| Compound | Symmetry | System | measured | Method | Remark | Result |
|---|---|---|---|---|---|---|
| hexagonal NiHfP | P-6m2 | - | - | PET-OMat-S (machine-learned potential) | - | volume 14.5 Å³ per atom |
| rhombohedral CaBa4Te5 | R-3m | - | - | DFT (PBEsol) | - | long-wavelength refractive index (mean over directions) 2.540 |
| tetragonal Ni2CoSc3 | P4/mmm | - | - | DFT (PBEsol) | - | density of states within about 0.4 eV of the Fermi level 0.663 states/eV per atom; spin polarisation near the Fermi level 1.83 %; largest spin moment on one atom 0.390 μB |
| monoclinic AuAgRh4La4 | C2/m | - | - | mBEEF | doubtful: it includes the strain energy of another functional's geometry | formation energy -0.76 eV per atom |
| cubic PbGaFe | F-43m | - | - | LDA (VWN) | not the ground state | net magnetic moment 0.63 μB per atom |
| LiInTe2 | R-3m | - | - | PET-MAD-S 1.6 (machine-learned potential) | - | formation energy -0.69 eV per atom |
| rhombohedral Al2Mg3Se6 | R3 | - | - | BLYP | - | volume 28.5 Å³ per atom |
| hexagonal GaZr6Si | P-6m2 | - | - | r2SCAN meta-GGA | - | density of states within about 0.2 eV of the Fermi level 0.572 states/eV per atom |
| orthorhombic Nb5TaAs2P4 | Imm2 | - | - | PET-OMAD-S (machine-learned potential) | - | lowest optical phonon at the zone centre (negative if imaginary) 56.23 cm⁻¹ |
| Hf2Au3Ag | P4mm | - | - | PET-OMat-S (machine-learned potential) | without LO-TO splitting | highest zone-center phonon frequency 157 cm⁻¹ |
| monoclinic Ni3CoCr | Cm | - | - | HSE12s | - | density of states within about 0.4 eV of the Fermi level 0.335 states/eV per atom; spin polarisation near the Fermi level -16.95 %; largest spin moment on one atom 3.978 μB |
| tetragonal AlZnY4 | P4/mmm | - | - | r2SCAN meta-GGA | - | formation energy -0.27 eV per atom |
| monoclinic HfIn4O8 | C2/m | - | - | r2SCAN meta-GGA | - | formation energy -2.19 eV per atom |
| tetragonal BeO | I4/m | +1.5% biaxial strain in the (001) plane | unstrained BeO (wurtzite, P63mc): band gap = 10.6 eV | HSE06 hybrid DFT | - | computed band gap 8.12 eV |
| chalcopyrite CuGaSe2 | I-42d | -1.6% uniaxial strain along [100] | unstrained CuGaSe2 (chalcopyrite, I-42d): band gap = 1.68 eV | HSE06 hybrid DFT | - | computed smallest direct gap 1.379 eV; energy relative to the unstrained cell 0.952 meV/atom; uniaxial stress, positive in tension -0.848 GPa |
| orthorhombic Zr3NbCN3 | Pmm2 | - | - | DFT (PBEsol) | - | resistivity at 300 K 25.0 μΩ cm |